r²SCAN gives the Zn-Cu compound Zn$_5$Cu$_4$ (I4/mmm) a lattice constant a of 8.130 Å, a lattice constant c of 3.437 Å, a density of 8.493 g/cm³, a mean distance to the nearest neighbour of 2.552 Å, a shortest distance from Cu to its first shell of neighbours of 2.549 Å and a longest distance from Cu to its first shell of neighbours of 2.717 Å.
rVV10 gives AsF$_4$ (P1) (4.5 GPa) a lattice constant a of 4.575 Å, a lattice constant b of 4.515 Å, a lattice constant c of 6.377 Å, a density of 4.180 g/cm³, a mean distance to the nearest neighbour of 1.766 Å and a shortest distance from As to its first shell of neighbours of 1.731 Å.
r²SCAN gives tin germanide (SnGe) (P3m1) (biaxially strained by +0.75% in the (11-20) plane) a lattice constant a of 4.341 Å, a lattice constant c of 14.36 Å, a density of 5.454 g/cm³, a mean distance to the nearest neighbour of 2.616 Å, a shortest distance from Ge to its first shell of neighbours of 2.490 Å and a longest distance from Ge to its first shell of neighbours of 2.680 Å.
r²SCAN gives TaVSn (Imma) a lattice constant a of 5.101 Å, a lattice constant b of 5.646 Å, a lattice constant c of 7.259 Å, a density of 11.14 g/cm³, a mean distance to the nearest neighbour of 2.707 Å and a mean distance from Sn to its 12 nearest neighbours of 2.880 Å.
r²SCAN predicts that hafnium molybdenum tin sulfide (HfMoSn$_2$S$_8$) (C2/m) (1 GPa) has a lattice constant a of 12.53 Å, a lattice constant b of 7.350 Å, a lattice constant c of 7.038 Å, a density of 4.713 g/cm³, a mean distance to the nearest neighbour of 2.480 Å and a shortest distance from Hf to its first shell of neighbours of 2.541 Å.
PBEsol predicts that Sn$_3$As$_2$S$_6$ (P-3) has a lattice constant a of 6.924 Å, a lattice constant c of 6.512 Å, a density of 4.289 g/cm³, a mean distance to the nearest neighbour of 2.445 Å and a mean distance from S to its nearest neighbour of 2.288 Å.
r²SCAN predicts that Be$_2$SSe (I-42d) (15 GPa) has a lattice constant a of 4.802 Å, a lattice constant c of 9.599 Å, a density of 3.873 g/cm³, a mean distance to the nearest neighbour of 2.054 Å, a shortest distance from Se to its first shell of neighbours of 2.132 Å and a longest distance from Se to its first shell of neighbours of 2.132 Å.
HSE06 predicts that tin sulfide (SnS$_2$) (Fd-3m) has a lattice constant a of 10.42 Å, a density of 4.288 g/cm³, a mean distance to the nearest neighbour of 2.567 Å and a mean distance from S to its 3 nearest neighbours of 2.567 Å. When SnS2 (hexagonal, P-3m1) is measured, the density is 4.5 g/cm³.
r²SCAN predicts that Ba$_3$Sr$_3$As$_2$PBr$_3$ (Cm) (biaxially strained by +1.2% in the (010) plane) has a lattice constant a of 8.126 Å, a lattice constant b of 13.81 Å, a lattice constant c of 8.205 Å, a density of 4.187 g/cm³, a mean distance to the nearest neighbour of 3.175 Å and a shortest distance from Ba to its first shell of neighbours of 3.163 Å.
r²SCAN predicts that GaAlAsSb (P3m1) (2 GPa) has a lattice constant a of 4.122 Å, a lattice constant c of 6.814 Å, a density of 4.859 g/cm³, a mean distance to the nearest neighbour of 2.490 Å, a shortest distance from Al to its first shell of neighbours of 2.489 Å and a longest distance from Al to its first shell of neighbours of 2.654 Å.
r²SCAN predicts that magnesium indium tin oxide (MgIn$_2$SnO$_6$) (R3) (+1% [1-100] uniaxial strain) has a lattice constant a of 5.417 Å, a lattice constant c of 14.26 Å, a density of 6.486 g/cm³, a mean distance to the nearest neighbour of 2.067 Å, a shortest distance from O to its first shell of neighbours of 2.041 Å and a longest distance from O to its first shell of neighbours of 2.287 Å.
r²SCAN predicts that 2H-CuAlO2 (P63/mmc) has a lattice constant a of 2.845 Å, a lattice constant c of 11.29 Å, a density of 5.140 g/cm³ and a mean distance to the nearest neighbour of 1.872 Å. As measured, it has a = 2.858, c = 11.293 Å (diffraction). As measured, CuAlO2 (delafossite, R-3m) has a density of 5.06 g/cm³.
r²SCAN gives RaInO6I (P312) a lattice constant a of 5.459 Å, a lattice constant c of 5.866 Å, a density of 6.183 g/cm³ and a mean distance to the nearest neighbour of 2.022 Å.
HSE06 predicts that CsKCd$_2$SPo$_2$ (Cm) (biaxially strained by +1.2% in the (001) plane) has a lattice constant a of 15.12 Å, a lattice constant b of 4.780 Å, a lattice constant c of 8.828 Å, a density of 5.225 g/cm³, a mean distance to the nearest neighbour of 2.875 Å and a shortest distance from S to its first shell of neighbours of 2.513 Å.
r²SCAN+D3(BJ) gives Sb$_2$S$_3$ (P2$_1$/c) (biaxially strained by -1.6% in the (010) plane) a lattice constant a of 4.184 Å, a lattice constant b of 9.914 Å, a lattice constant c of 12.95 Å, a density of 4.427 g/cm³, a mean distance to the nearest neighbour of 2.462 Å and a shortest distance from Sb to its first shell of neighbours of 2.432 Å. In the lab, unstrained Sb2S3 (stibnite, Pnma) shows a density of 4.63 g/cm³ (calculated from X-ray cell).
r²SCAN predicts that the Ir-Pt compound IrPt$_5$ (C2/m) has a lattice constant a of 9.176 Å, a lattice constant b of 2.777 Å, a lattice constant c of 7.859 Å, a density of 21.39 g/cm³, a mean distance to the nearest neighbour of 2.739 Å and a β of the conventional cell of 115.1 °.
r²SCAN predicts that Au2SbAsS4 (P1) has a lattice constant a of 5.663 Å, a lattice constant b of 6.420 Å, a lattice constant c of 6.498 Å, a density of 5.656 g/cm³, a mean distance to the nearest neighbour of 2.304 Å and a shortest distance from S to its first shell of neighbours of 2.278 Å.
r²SCAN gives Hf2SnSb3 (P-4m2) a lattice constant a of 4.060 Å, a lattice constant c of 8.666 Å, a density of 9.776 g/cm³ and a mean distance to the nearest neighbour of 2.967 Å.
r²SCAN+rVV10 gives rhombohedral graphite (C) (R-3m) (at 3 GPa) a lattice constant a of 2.452 Å, a lattice constant c of 9.464 Å, a density of 2.429 g/cm³, a mean distance to the nearest neighbour of 1.415 Å, a shortest distance from C to its first shell of neighbours of 1.415 Å and a longest distance from C to its first shell of neighbours of 1.415 Å. Experimentally, C (graphite, P63/mmc) at ambient pressure has a density of 2.25 g/cm³ (fibre). Experimentally, C (graphite, rhombohedral, R-3m) at ambient pressure has a = 2.46, c = 10.06 Å.
r²SCAN predicts that Ge5Si2C (P3m1) has a lattice constant a of 3.790 Å, a lattice constant c of 12.42 Å, a density of 4.634 g/cm³, a mean distance to the nearest neighbour of 2.231 Å, a shortest distance from Ge to its first shell of neighbours of 2.269 Å and a longest distance from Ge to its first shell of neighbours of 2.462 Å.
r²SCAN gives ScCo2NiC (P4/mmm) a lattice constant a of 3.760 Å, a lattice constant c of 3.881 Å, a density of 7.067 g/cm³, a mean distance to the nearest neighbour of 2.048 Å and a mean distance from Sc to its 12 nearest neighbours of 2.688 Å.
HSE06 predicts that Cs$_2$KRbAu$_2$P$_2$ (Pm) (4 GPa) has a lattice constant a of 6.141 Å, a lattice constant b of 6.054 Å, a lattice constant c of 6.437 Å, a density of 6.146 g/cm³, a mean distance to the nearest neighbour of 2.879 Å and a shortest distance from P to its first shell of neighbours of 2.390 Å.
r²SCAN gives yttrium silver sulfide (YAgS$_2$) (P2/m) a lattice constant a of 6.671 Å, a lattice constant b of 4.029 Å, a lattice constant c of 6.958 Å, a density of 4.635 g/cm³, a mean distance to the nearest neighbour of 2.571 Å and a β of the conventional cell of 91.55 °.
r²SCAN predicts that TiPSe (Immm) has a lattice constant a of 3.400 Å, a lattice constant b of 4.853 Å, a lattice constant c of 12.11 Å, a density of 5.246 g/cm³ and a mean distance to the nearest neighbour of 2.506 Å.